r²SCAN gives Cu₁₂S₁₃Sb₄ tetrahedrite a mean atomic volume of 18.9 Å3/atom. Experimentally, it has a volume of 19.00 Å³/atom (295 K, diffraction).